Simulation summary

crystal; symmetry; expt.; theory; result
SrLaMgTaO6; Pc; -; Boltzmann equation in r2SCAN; "off-diagonal share of the lattice thermal conductivity at room temperature from r2SCAN Boltzmann transport 13.70 %; κL anisotropy (max/min) at room temperature from the r²SCAN phonon BTE 1.19; minimum principal component of κph(300 K) from the BTE at the r²SCAN level 3.15 W/(m K); mean phonon Γ/ω at room temperature (r2SCAN BTE) 2.78 %; mean phonon thermal conductivity at room temperature calculated with the r2SCAN functional 3.5 W/(m K)"
rhombohedral TmCuZnS3; R3m; -; Boltzmann equation in r2SCAN+rVV10; "off-diagonal share of the lattice thermal conductivity at room temperature from r2SCAN Boltzmann transport 2.61 %; κL anisotropy (max/min) at room temperature from the r²SCAN phonon BTE 1.72; minimum principal component of κph(300 K) from the BTE at the r²SCAN level 4.12 W/(m K); mean phonon Γ/ω at room temperature (r2SCAN BTE) 2.31 %; average lattice thermal conductivity at room temperature (r2SCAN+rVV10) 6.1 W/(m K)"
tetragonal Ba2ZnN2; I4/mmm; -; Boltzmann equation in r2SCAN; "off-diagonal share of the lattice thermal conductivity at room temperature from r2SCAN Boltzmann transport 6.48 %; κL anisotropy (max/min) at room temperature from the r²SCAN phonon BTE 1.23; minimum principal component of κph(300 K) from the BTE at the r²SCAN level 2.65 W/(m K); mean phonon Γ/ω at room temperature (r2SCAN BTE) 4.32 %; orientation-averaged phonon thermal conductivity at room temperature from r²SCAN Boltzmann transport calculations 2.86 W/(m K)"
monoclinic Pb7Bi4Se13; C2/m; -; Boltzmann equation in r2SCAN+rVV10; "off-diagonal share of the lattice thermal conductivity at room temperature from r2SCAN Boltzmann transport 42.00 %; κL anisotropy (max/min) at room temperature from the r²SCAN phonon BTE 2.59; minimum principal component of κph(300 K) from the BTE at the r²SCAN level 0.36 W/(m K); mean phonon Γ/ω at room temperature (r2SCAN BTE) 6.30 %; orientation-averaged phonon thermal conductivity at room temperature from r²SCAN Boltzmann transport calculations 0.64 W/(m K)"
trigonal GaAlGeSiAs2; P3m1; -; Boltzmann equation in r2SCAN; "off-diagonal share of the lattice thermal conductivity at room temperature from r2SCAN Boltzmann transport 0.41 %; κL anisotropy (max/min) at room temperature from the r²SCAN phonon BTE 1.57; minimum principal component of κph(300 K) from the BTE at the r²SCAN level 31.82 W/(m K); mean phonon Γ/ω at room temperature (r2SCAN BTE) 0.30 %; mean phonon thermal conductivity at room temperature calculated with the r2SCAN functional 43.8 W/(m K)"
monoclinic ZnGa2GeN4; Pc; -; Boltzmann equation in r2SCAN; "off-diagonal share of the lattice thermal conductivity at room temperature from r2SCAN Boltzmann transport 0.24 %; κL anisotropy (max/min) at room temperature from the r²SCAN phonon BTE 1.12; minimum over directions of the r2SCAN lattice thermal conductivity (LTC) at room temperature 86.9 W/(m K); mean phonon Γ/ω at room temperature (r2SCAN BTE) 0.41 %; orientation-averaged phonon thermal conductivity at room temperature from r²SCAN Boltzmann transport calculations 90.81 W/(m K)"
trigonal Bi2Mg4O9; P-3c1; -; Boltzmann equation in r2SCAN; "off-diagonal share of the lattice thermal conductivity at room temperature from r2SCAN Boltzmann transport 5.00 %; κL anisotropy (max/min) at room temperature from the r²SCAN phonon BTE 1.21; minimum over directions of the r2SCAN lattice thermal conductivity (LTC) at room temperature 7.50 W/(m K); mean phonon Γ/ω at room temperature (r2SCAN BTE) 1.30 %; orientation-averaged phonon thermal conductivity at room temperature from r²SCAN Boltzmann transport calculations 8.02 W/(m K)"
orthorhombic ZnSnAsP; I212121; ZnSnAsP (alloy, I-42d): thermal conductivity = 2.3 W/(m K) (300 K, flash thermal diffusivity); Boltzmann equation in r2SCAN; "off-diagonal share of the lattice thermal conductivity at room temperature from r2SCAN Boltzmann transport 0.40 %; κL anisotropy (max/min) at room temperature from the r²SCAN phonon BTE 1.11; minimum principal component of κph(300 K) from the BTE at the r²SCAN level 22.60 W/(m K); mean phonon Γ/ω at room temperature (r2SCAN BTE) 0.86 %; orientation-averaged phonon thermal conductivity at room temperature from r²SCAN Boltzmann transport calculations 23.82 W/(m K)"
orthorhombic ordered Ga0.5Al0.5N; Pna21; -; Boltzmann equation in r2SCAN; "off-diagonal share of the lattice thermal conductivity at room temperature from r2SCAN Boltzmann transport 0.00 %; κL anisotropy (max/min) at room temperature from the r²SCAN phonon BTE 1.04; minimum principal component of κph(300 K) from the BTE at the r²SCAN level 105.80 W/(m K); mean phonon Γ/ω at room temperature (r2SCAN BTE) 0.30 %; mean phonon thermal conductivity at room temperature calculated with the r2SCAN functional 107.7 W/(m K)"
triclinic MgNb4O10; P1; -; Boltzmann equation in r2SCAN; "off-diagonal share of the lattice thermal conductivity at room temperature from r2SCAN Boltzmann transport 6.61 %; κL anisotropy (max/min) at room temperature from the r²SCAN phonon BTE 1.45; minimum principal component of κph(300 K) from the BTE at the r²SCAN level 5.11 W/(m K); r2SCAN average phonon linewidth-to-frequency ratio at room temperature 1.7 %; mean phonon thermal conductivity at room temperature calculated with the r2SCAN functional 6.05 W/(m K)"
monoclinic LuCuZnAs2; P2/m; -; Boltzmann equation in r2SCAN; "off-diagonal share of the lattice thermal conductivity at room temperature from r2SCAN Boltzmann transport 6.79 %; mean phonon Γ/ω at room temperature (r2SCAN BTE) 4.14 %"
monoclinic ZrSnO4; P2/c; -; Boltzmann equation in r2SCAN; "off-diagonal share of the lattice thermal conductivity at room temperature from r2SCAN Boltzmann transport 3.08 %; κL anisotropy (max/min) at room temperature from the r²SCAN phonon BTE 1.41; minimum principal component of κph(300 K) from the BTE at the r²SCAN level 10.04 W/(m K); mean phonon Γ/ω at room temperature (r2SCAN BTE) 1.35 %; mean phonon thermal conductivity at room temperature calculated with the r2SCAN functional 12.4 W/(m K)"